First-principles data

## ordered InP0.25As0.75 (010) surface (Cm), 4.3 Å film
DFT-HSE06 results
computed smallest direct gap: 2.316 eV

## Pb6S2SeTe3 (010) surface (C2/m), 19.7 Å film
DFT-HSE06 results
computed smallest direct gap: 0.896 eV

## ScTe4, slab cut parallel to the (100) plane, about 13 Å thick
DFT-HSE06 results
computed smallest direct gap: 0.883 eV

## MgCd2STe2 (Imm2), (010) surface, 19.9 Å film
DFT-PBEsol results
computed smallest direct gap: 1.325 eV

## BeZn2Te3 (P3m1)
TASK results
computed smallest direct gap: 3.013 eV

## BaSe3 (001) surface (Cmcm), 11.7 Å film
vdW-DF3-opt1 results
computed smallest direct gap: 0.623 eV
observed: bulk BaSe3 (P-421m): smallest direct gap = 1.7 eV (powder, optical absorption edge)

## orthorhombic inverse perovskite Sr3SiO
BEEF-vdW results
computed smallest direct gap: 0.383 eV
observed: optical gap = 0.84 eV (from a Tauc plot for a direct gap, at room temperature, by diffuse reflectance, on a pressed powder)

## Pb2CdSeTe2 (Imm2), (010) surface, 12.4 Å film
DFT-HSE06 results
computed smallest direct gap: 0.704 eV

## Tl2HgSe2 (Pbam), (010) surface, 17.1 Å film
DFT-HSE06 results
computed smallest direct gap: 1.785 eV

## BSe (Fmm2), two-dimensional (2D) nanosheet, 2 layers
GW (G0W0@r2SCAN) results
remark: doubtful: the result may owe much to the strain of another method's geometry
computed smallest direct gap: 4.533 eV

## MgCdZnTe3 (Imm2), (010) surface, 8.9 Å film
mTASK results
computed smallest direct gap: 3.195 eV

## ZnPbSeTe (P3m1), two-dimensional (2D) nanosheet, 3 layers
HSE06+D3 results
computed smallest direct gap: 1.059 eV
hole mass (harmonic mean over directions): 1.045 m_e

## BeCd4Te5 (Imm2), (100) surface, 6.7 Å film
DFT-r2SCAN results
computed smallest direct gap: 2.059 eV

## LiLuS2 (I41/amd), (001) surface, 8.1 Å film
DFT-HSE06 results
computed smallest direct gap: 3.189 eV

## Bi5SbS4Te5 (Cm)
HSE06+D3(BJ) results
computed smallest direct gap: 1.218 eV
hole mass (harmonic mean over directions): 0.164 m_e

## ZnHgMgS3 (010) surface (Imm2), 8.0 Å film
HSEsol results
computed smallest direct gap: 2.484 eV

## Al2In3N2P3 (100) surface (Imm2), 7.5 Å film
DFT-HSE06 results
computed smallest direct gap: 1.299 eV

## Zr2TiO6 (P42/mnm), (100) surface, 4.8 Å film
DFT-HSE06 results
computed smallest direct gap: 5.449 eV

## Sn2PbS2Se (001) surface (Cmc2_1), 8.8 Å film
HISS results
computed smallest direct gap: 1.549 eV

## CsGeBiBr6 (P312)
DFT-HSE06 results
computed smallest direct gap: 3.548 eV

## ordered Mg0.5Hg0.5S (Cm)
sX-LDA results
computed smallest direct gap: 1.716 eV

## InScS2, slab cut parallel to the (11-20) plane, about 7 Å thick (on the ordered crystal's own axes)
HSEsol results
computed smallest direct gap: 1.657 eV

## ordered Mg0.2Cd0.8O, slab cut parallel to the (001) plane, about 9 Å thick, with Ca for the outermost Cd
HSE12s results
computed smallest direct gap: 3.424 eV

## KGeTe3 (P-1), (001) surface, 6.5 Å film
HSEsol+SOC results
computed smallest direct gap: 0.659 eV